{"compound": "monoclinic CsTlBi2S4", "space_group": "P2/m, monoclinic", "method": "hybrid DFT (HSE06)", "theoretical band gap [eV]": 1.58}
{"compound": "orthorhombic KAsSe2", "space_group": "Ama2, orthorhombic", "method": "hybrid DFT (HSE06)", "theoretical band gap [eV]": 2.55}
{"compound": "Na3H3Se2S", "space_group": "P21/m", "method": "hybrid DFT (HSE06)", "theoretical band gap [eV]": 3.78}
{"compound": "tetragonal NaLi2BN2", "space_group": "I4mm, tetragonal", "method": "DFT (r2SCAN)", "theoretical band gap [eV]": 2.72}
{"compound": "PbS", "space_group": "Pnma", "method": "hybrid DFT (HSE06)", "theoretical band gap [eV]": 1.69, "measured": "PbS (NaCl type, Fm-3m): band gap = 0.42 eV (300 K, direct)"}
{"compound": "LiCa2Ga", "space_group": "Fm-3m", "method": "DFT (r2SCAN)", "theoretical band gap [eV]": 0.00}
{"compound": "cubic CsYbBr3", "space_group": "Pm-3m, cubic", "method": "hybrid DFT (HSE06)", "theoretical band gap [eV]": 2.99}
{"compound": "LiBeP", "space_group": "P4/nmm", "method": "r2SCAN+rVV10", "theoretical band gap [eV]": 1.51}
{"compound": "cubic RhIrCuGe", "space_group": "F-43m, cubic", "method": "DFT (r2SCAN)", "theoretical band gap [eV]": 0.00}
{"compound": "trigonal YCuSe2", "space_group": "P3m1, trigonal", "method": "hybrid DFT (HSE06)", "theoretical band gap [eV]": 2.10}
{"compound": "tetragonal Th(CN2)2", "space_group": "I4/mmm, tetragonal", "method": "DFT (r2SCAN)", "theoretical band gap [eV]": 3.11}
{"compound": "KTlCl4", "space_group": "I41/a", "method": "hybrid DFT (HSE06)", "theoretical band gap [eV]": 3.65}
{"compound": "2H-lead iodide", "space_group": "P-3m1, trigonal", "method": "hybrid DFT (HSE06)", "theoretical band gap [eV]": 2.93, "measured": "band gap = 2.55 eV (2H, series limit of Wannier exciton lines, optical absorption)"}
{"compound": "rhombohedral tin selenohypodiphosphate (Sn2P2Se6)", "space_group": "R-3, rhombohedral", "method": "HSE06+D3", "theoretical band gap [eV]": 1.39, "measured": "Sn2P2Se6 (Pc): band gap = 2.0 eV (77 K)"}
{"compound": "orthorhombic ordered MnSe0.5S0.5", "space_group": "Pmmn, orthorhombic", "method": "hybrid DFT (HSE06)", "theoretical band gap [eV]": 2.13}
{"compound": "cubic LiNbPtCd", "space_group": "F-43m, cubic", "method": "DFT (PBE)", "theoretical band gap [eV]": 0.59}